Computed values

AgCa2Cl6Li (R3) | PBEsol+D3(BJ) | computed lowest direct bandgap 3.950 eV
GeO4Zr (Pmn21) | PET-OMat-S (machine-learned potential) | mean atomic volume 11.4 Å³ per atom [expt.: GeO4Zr (I41/a): volume = 10.41 Å³/atom (diffraction)]
ordered GeS1.5Te0.5 (Pmn21), at the lattice parameters of Sn2S3Te | rev-vdW-DF2 | computed VBM–CBM gap 0.00 eV
Ru4Ta2W3 (P-3m1), at the lattice parameters of Ta2W3Mo4 | LAK (remark: doubtful) | electronic DOS in a window of about ±0.2 eV centered on the Fermi energy 0.980 states/eV per atom
Cu2Te3Ti (Imm2) | PBEsol | mean atomic volume 26.3 Å³ per atom [expt.: Cu2Te3Ti (C2/m): volume = 22.98 Å³/atom (diffraction)]
Y2AuAg (Fm-3m) | r2SCAN | mean atomic volume 23.3 Å³ per atom
ordered Zn0.25Hg0.75S (Amm2) | vdW-DF3-opt2 | mean atomic volume 25.6 Å³ per atom
L12 FePd3 (Pm-3m) | HSEsol | computed VBM–CBM gap 0.00 eV [expt.: band gap = 0 eV (a metal, no gap)]
hexagonal TeZn (P63mc), +3% equibiaxial strain in (11-20) | bond-order (force field) | mean atomic volume 28.3 Å³ per atom [expt.: unstrained TeZn (P63mc): volume = 27.59 Å³/atom (diffraction)]
NbO4Y (Cmc21), at the lattice parameters of LaNbO4 | r2SCAN+rVV10 | computed VBM–CBM gap 3.37 eV [expt.: unstrained NbO4Y (monoclinic fergusonite, C2/c): band gap = 4.55 eV (powder, UV-vis diffuse reflectance)]
Ba2BrH3 (P-3m1) | AM05 | εs 11.6
Al2InP2Sb (Cm), +1.2% [100] uniaxial strain | r2SCAN | unit-cell parameter a 13.76 Å | lattice constant b 4.125 Å | lattice parameter c 5.837 Å | crystallographic density Dx 3.905 g/cm3 | mean distance to the closest neighbouring atom 2.453 Å | shortest Sb–neighbor distance in the first coordination shell 2.626 Å